Computed values

Boltzmann equation in the hybrid HSE06 run on chrisstanleyite Ag₂Pd₃Se₄, temperature: 300 (remark: k-mesh untested) finished: mean lattice thermal conductivity at 300 K by the Boltzmann equation in HSE06 = 1.29 W/(m K), lattice thermal conductivity in its worst direction at 300 K by the Boltzmann equation in HSE06 = 1.20 W/(m K), ratio of the best direction's lattice thermal conductivity to the worst's at 300 K by the Boltzmann equation in HSE06 = 1.22
Boltzmann equation in the hybrid HSE06 run on Be₇SiN₆ (Pmm2), temperature: 300 finished: mean lattice thermal conductivity at 300 K by the Boltzmann equation in HSE06 = 46.40 W/(m K), lattice thermal conductivity in its worst direction at 300 K by the Boltzmann equation in HSE06 = 34.08 W/(m K), ratio of the best direction's lattice thermal conductivity to the worst's at 300 K by the Boltzmann equation in HSE06 = 1.91, mean width of the phonons, as a share of their frequency, at 300 K by the Boltzmann equation in HSE06 = 0.64 %, share of the lattice thermal conductivity that is tunnelling between modes at 300 K by the Boltzmann equation in HSE06 = 1.06 %
Boltzmann equation in the hybrid HSE06 run on Ca₅Si₂N₆ (C2/m), temperature: 300 finished: mean lattice thermal conductivity at 300 K by the Boltzmann equation in HSE06 = 1.95 W/(m K), lattice thermal conductivity in its worst direction at 300 K by the Boltzmann equation in HSE06 = 1.60 W/(m K), ratio of the best direction's lattice thermal conductivity to the worst's at 300 K by the Boltzmann equation in HSE06 = 1.51, mean width of the phonons, as a share of their frequency, at 300 K by the Boltzmann equation in HSE06 = 3.54 %, share of the lattice thermal conductivity that is tunnelling between modes at 300 K by the Boltzmann equation in HSE06 = 33.31 %
Boltzmann equation in the hybrid HSE06 run on LaPtSb (F-43m), temperature: 300 finished: mean lattice thermal conductivity at 300 K by the Boltzmann equation in HSE06 = 1.23 W/(m K), lattice thermal conductivity in its worst direction at 300 K by the Boltzmann equation in HSE06 = 1.23 W/(m K), ratio of the best direction's lattice thermal conductivity to the worst's at 300 K by the Boltzmann equation in HSE06 = 1.00, mean width of the phonons, as a share of their frequency, in HSE06 at 300 K = 6.1 %, share of the lattice thermal conductivity that is tunnelling between modes at 300 K by the Boltzmann equation in HSE06 = 7.99 %
Boltzmann equation in the hybrid HSE06 run on KV4O10F (Cmc21), temperature: 300 finished: mean lattice thermal conductivity at 300 K by the Boltzmann equation in HSE06 = 1.32 W/(m K), lattice thermal conductivity in its worst direction at 300 K by the Boltzmann equation in HSE06 = 0.73 W/(m K), ratio of the best direction's lattice thermal conductivity to the worst's at 300 K by the Boltzmann equation in HSE06 = 2.22, mean width of the phonons, as a share of their frequency, in HSE06 at 300 K = 6.5 %, share of the lattice thermal conductivity that is tunnelling between modes in HSE06 at 300 K = 50 %
Boltzmann equation in the hybrid HSE06 run on AcCdPO (P4/nmm), temperature: 300 finished: mean lattice thermal conductivity at 300 K by the Boltzmann equation in HSE06 = 6.64 W/(m K), lattice thermal conductivity in its worst direction at 300 K by the Boltzmann equation in HSE06 = 2.44 W/(m K), ratio of the best direction's lattice thermal conductivity to the worst's at 300 K by the Boltzmann equation in HSE06 = 3.59, mean width of the phonons, as a share of their frequency, at 300 K by the Boltzmann equation in HSE06 = 1.61 %, share of the lattice thermal conductivity that is tunnelling between modes at 300 K by the Boltzmann equation in HSE06 = 1.47 %
Boltzmann equation in the hybrid HSE06 run on delafossite CuFeO2 (R-3m), temperature: 300 (remark: without scattering by spins) finished: mean lattice thermal conductivity at 300 K by the Boltzmann equation in HSE06 = 24.53 W/(m K), lattice thermal conductivity in its worst direction at 300 K by the Boltzmann equation in HSE06 = 19.10 W/(m K), ratio of the best direction's lattice thermal conductivity to the worst's at 300 K by the Boltzmann equation in HSE06 = 1.85 [experiment: thermal conductivity = 8.6 W/(m K) (301 K)]
Boltzmann equation in the hybrid HSE06 run on Cs6K4Pd3Pt2C10 (Cm), temperature: 300 finished: mean lattice thermal conductivity at 300 K by the Boltzmann equation in HSE06 = 1.80 W/(m K), lattice thermal conductivity in its worst direction at 300 K by the Boltzmann equation in HSE06 = 0.51 W/(m K), ratio of the best direction's lattice thermal conductivity to the worst's at 300 K by the Boltzmann equation in HSE06 = 8.40, mean width of the phonons, as a share of their frequency, at 300 K by the Boltzmann equation in HSE06 = 4.52 %, share of the lattice thermal conductivity that is tunnelling between modes at 300 K by the Boltzmann equation in HSE06 = 30.15 %
Boltzmann equation in the hybrid HSE06 run on Tl₂La₄Ag₄Te₉ (C2/m), temperature: 300 finished: mean lattice thermal conductivity at 300 K by the Boltzmann equation in HSE06 = 0.30 W/(m K), lattice thermal conductivity in its worst direction at 300 K by the Boltzmann equation in HSE06 = 0.20 W/(m K), ratio of the best direction's lattice thermal conductivity to the worst's at 300 K by the Boltzmann equation in HSE06 = 2.16, mean width of the phonons, as a share of their frequency, in HSE06 at 300 K = 7.8 %, share of the lattice thermal conductivity that is tunnelling between modes in HSE06 at 300 K = 50 %
Boltzmann equation in the hybrid HSE06 run on Sr₂AlVO₆ (Fm3̄m), temperature: 300, grain: 20 finished: mean lattice thermal conductivity at 300 K by the Boltzmann equation in HSE06 = 7.12 W/(m K), lattice thermal conductivity in its worst direction at 300 K by the Boltzmann equation in HSE06 = 7.12 W/(m K), ratio of the best direction's lattice thermal conductivity to the worst's at 300 K by the Boltzmann equation in HSE06 = 1.00, mean width of the phonons, as a share of their frequency, at 300 K by the Boltzmann equation in HSE06 = 3.31 %, share of the lattice thermal conductivity that is tunnelling between modes at 300 K by the Boltzmann equation in HSE06 = 11.85 %, mean lattice thermal conductivity in HSE06 at 300 K in grains of 20 nm = 4.2 W/(m K)
Boltzmann equation in the hybrid HSE06 run on Te₃O₈ (C2), temperature: 300 finished: mean lattice thermal conductivity at 300 K by the Boltzmann equation in HSE06 = 8.02 W/(m K), lattice thermal conductivity in HSE06 at 300 K in the worst direction = 4.11 W/(m K), ratio of the lattice thermal conductivity in HSE06 at 300 K in the best direction to that in the worst = 2.5, mean width of the phonons, as a share of their frequency, in HSE06 at 300 K = 1.1 %, share of the lattice thermal conductivity that is tunnelling between modes at 300 K by the Boltzmann equation in HSE06 = 3.76 %
Boltzmann equation in the hybrid HSE06 run on Li₂AgTaTe₄ (P4̄2m), temperature: 300 finished: mean lattice thermal conductivity at 300 K by the Boltzmann equation in HSE06 = 1.73 W/(m K), lattice thermal conductivity in its worst direction at 300 K by the Boltzmann equation in HSE06 = 1.25 W/(m K), ratio of the best direction's lattice thermal conductivity to the worst's at 300 K by the Boltzmann equation in HSE06 = 2.14, mean width of the phonons, as a share of their frequency, in HSE06 at 300 K = 3.4 %, share of the lattice thermal conductivity that is tunnelling between modes at 300 K by the Boltzmann equation in HSE06 = 2.53 %
Boltzmann equation in the hybrid HSE06 run on CuZn₂Te₂I (P3m1), temperature: 300 finished: mean lattice thermal conductivity at 300 K by the Boltzmann equation in HSE06 = 3.28 W/(m K), lattice thermal conductivity in its worst direction at 300 K by the Boltzmann equation in HSE06 = 2.68 W/(m K), ratio of the best direction's lattice thermal conductivity to the worst's at 300 K by the Boltzmann equation in HSE06 = 1.33, mean width of the phonons, as a share of their frequency, in HSE06 at 300 K = 4.0 %, share of the lattice thermal conductivity that is tunnelling between modes at 300 K by the Boltzmann equation in HSE06 = 2.81 %
Boltzmann equation in the hybrid HSE06 run on RhTaO₄ (I4₁md), temperature: 300 finished: mean lattice thermal conductivity at 300 K by the Boltzmann equation in HSE06 = 17.73 W/(m K), lattice thermal conductivity in its worst direction at 300 K by the Boltzmann equation in HSE06 = 17.48 W/(m K), ratio of the best direction's lattice thermal conductivity to the worst's at 300 K by the Boltzmann equation in HSE06 = 1.04, mean width of the phonons, as a share of their frequency, at 300 K by the Boltzmann equation in HSE06 = 0.95 %, share of the lattice thermal conductivity that is tunnelling between modes at 300 K by the Boltzmann equation in HSE06 = 2.23 %
Boltzmann equation in the hybrid HSE06 run on LiLuPt₃Be₁₃ (P3m1), temperature: 300 finished: mean lattice thermal conductivity at 300 K by the Boltzmann equation in HSE06 = 5.61 W/(m K), lattice thermal conductivity in its worst direction at 300 K by the Boltzmann equation in HSE06 = 3.91 W/(m K), ratio of the best direction's lattice thermal conductivity to the worst's at 300 K by the Boltzmann equation in HSE06 = 1.65, mean width of the phonons, as a share of their frequency, at 300 K by the Boltzmann equation in HSE06 = 1.30 %, share of the lattice thermal conductivity that is tunnelling between modes at 300 K by the Boltzmann equation in HSE06 = 5.60 %
Boltzmann equation in the hybrid HSE06 run on Li₂O (P4₂/mnm), temperature: 300, grain: 20 finished: mean lattice thermal conductivity at 300 K by the Boltzmann equation in HSE06 = 21.35 W/(m K), lattice thermal conductivity in its worst direction at 300 K by the Boltzmann equation in HSE06 = 17.17 W/(m K), ratio of the best direction's lattice thermal conductivity to the worst's at 300 K by the Boltzmann equation in HSE06 = 1.73, mean width of the phonons, as a share of their frequency, at 300 K by the Boltzmann equation in HSE06 = 1.60 %, share of the lattice thermal conductivity that is tunnelling between modes at 300 K by the Boltzmann equation in HSE06 = 2.51 %, mean lattice thermal conductivity in HSE06 at 300 K in grains of 20 nm = 11.9 W/(m K)
Boltzmann equation in the hybrid HSE06 run on TmCuZnS₃ (R3m), temperature: 300 finished: mean lattice thermal conductivity at 300 K by the Boltzmann equation in HSE06 = 4.35 W/(m K), lattice thermal conductivity in its worst direction at 300 K by the Boltzmann equation in HSE06 = 3.26 W/(m K), ratio of the best direction's lattice thermal conductivity to the worst's at 300 K by the Boltzmann equation in HSE06 = 1.50, mean width of the phonons, as a share of their frequency, at 300 K by the Boltzmann equation in HSE06 = 3.45 %, share of the lattice thermal conductivity that is tunnelling between modes at 300 K by the Boltzmann equation in HSE06 = 3.59 %
Boltzmann equation in the hybrid HSE06 run on GaIrTeO₆ (P4₂nm), temperature: 300 finished: mean lattice thermal conductivity at 300 K by the Boltzmann equation in HSE06 = 29.93 W/(m K), lattice thermal conductivity in its worst direction at 300 K by the Boltzmann equation in HSE06 = 27.44 W/(m K), ratio of the best direction's lattice thermal conductivity to the worst's at 300 K by the Boltzmann equation in HSE06 = 1.27, mean width of the phonons, as a share of their frequency, at 300 K by the Boltzmann equation in HSE06 = 0.69 %, share of the lattice thermal conductivity that is tunnelling between modes at 300 K by the Boltzmann equation in HSE06 = 1.01 %
Boltzmann equation in the hybrid HSE06 run on InGa2P3 (I-4m2), temperature: 300 finished: mean lattice thermal conductivity at 300 K by the Boltzmann equation in HSE06 = 52.55 W/(m K), lattice thermal conductivity in its worst direction at 300 K by the Boltzmann equation in HSE06 = 38.85 W/(m K), ratio of the best direction's lattice thermal conductivity to the worst's at 300 K by the Boltzmann equation in HSE06 = 1.53, mean width of the phonons, as a share of their frequency, at 300 K by the Boltzmann equation in HSE06 = 0.39 %, share of the lattice thermal conductivity that is tunnelling between modes at 300 K by the Boltzmann equation in HSE06 = 0.11 %
Boltzmann equation in the hybrid HSE06 run on CuBe₂CoO₄ (P3̄m1), temperature: 300 finished: mean lattice thermal conductivity at 300 K by the Boltzmann equation in HSE06 = 126.45 W/(m K), lattice thermal conductivity in its worst direction at 300 K by the Boltzmann equation in HSE06 = 62.68 W/(m K), ratio of the best direction's lattice thermal conductivity to the worst's at 300 K by the Boltzmann equation in HSE06 = 2.53, mean width of the phonons, as a share of their frequency, at 300 K by the Boltzmann equation in HSE06 = 0.31 %, share of the lattice thermal conductivity that is tunnelling between modes at 300 K by the Boltzmann equation in HSE06 = 0.15 %
Boltzmann equation in the hybrid HSE06 run on La₁₀Se₉S₁₀ (P4̄), temperature: 300 finished: mean lattice thermal conductivity at 300 K by the Boltzmann equation in HSE06 = 1.83 W/(m K), lattice thermal conductivity in its worst direction at 300 K by the Boltzmann equation in HSE06 = 1.79 W/(m K), ratio of the best direction's lattice thermal conductivity to the worst's at 300 K by the Boltzmann equation in HSE06 = 1.08, mean width of the phonons, as a share of their frequency, in HSE06 at 300 K = 1.8 %, share of the lattice thermal conductivity that is tunnelling between modes in HSE06 at 300 K = 15 %
Boltzmann equation in the hybrid HSE06 run on LiAlGe₂Si₅As₂ (P3m1), temperature: 300 finished: mean lattice thermal conductivity at 300 K by the Boltzmann equation in HSE06 = 24.47 W/(m K), lattice thermal conductivity in HSE06 at 300 K in the worst direction = 3.57 W/(m K), ratio of the lattice thermal conductivity in HSE06 at 300 K in the best direction to that in the worst = 9.8, mean width of the phonons, as a share of their frequency, in HSE06 at 300 K = 0.6 %, share of the lattice thermal conductivity that is tunnelling between modes at 300 K by the Boltzmann equation in HSE06 = 0.48 %
Boltzmann equation in the hybrid HSE06 run on ZnGa₂SnN₄ (I4̄), temperature: 300, grain: 20 finished: mean lattice thermal conductivity at 300 K by the Boltzmann equation in HSE06 = 65.71 W/(m K), lattice thermal conductivity in its worst direction at 300 K by the Boltzmann equation in HSE06 = 65.23 W/(m K), ratio of the best direction's lattice thermal conductivity to the worst's at 300 K by the Boltzmann equation in HSE06 = 1.02, mean width of the phonons, as a share of their frequency, at 300 K by the Boltzmann equation in HSE06 = 0.32 %, share of the lattice thermal conductivity that is tunnelling between modes at 300 K by the Boltzmann equation in HSE06 = 0.12 %, mean lattice thermal conductivity in HSE06 at 300 K in grains of 20 nm = 8.9 W/(m K)
Boltzmann equation in the hybrid HSE06+D3 run on beta-InSe (P63/mmc), temperature: 300 finished: mean lattice thermal conductivity at 300 K by the Boltzmann equation in HSE06 = 8.12 W/(m K), lattice thermal conductivity in its worst direction at 300 K by the Boltzmann equation in HSE06 = 2.11 W/(m K), ratio of the best direction's lattice thermal conductivity to the worst's at 300 K by the Boltzmann equation in HSE06 = 5.26, mean width of the phonons, as a share of their frequency, at 300 K by the Boltzmann equation in HSE06 = 0.87 %, share of the lattice thermal conductivity that is tunnelling between modes at 300 K by the Boltzmann equation in HSE06 = 0.50 % [experiment: InSe (γ, R3m): thermal conductivity = 10.42 W/(m K) (in the basal plane)]